Computed values

[GFN1-xTB (tight binding)] 27R-silicon carbide, ε_[1-100] = -0.8%, uniaxial: calculated minimum direct band gap = 3.106 eV; vs experimental value: unstrained SiC (cubic, F-43m): smallest direct gap 6.0 eV (300 K)
[GGA-PBE] MnSiO4 [Cmmm], -0.5% equibiaxial strain in (001): volume = 8.7 Å³ per atom
[SCAN] Al3Ta2C4 [P6_3/mmc], at 10 GPa: DOS near E_F (about ±0.4 eV) = 0.124 states/eV per atom
[MACE-MPA-0 (machine-learned potential)] B20 manganese monosilicide [P2_13], ε_[110] = +1.2%, uniaxial: volume = 11.8 Å³ per atom; vs experimental value: unstrained MnSi (P213): volume 11.84 Å³/atom (diffraction)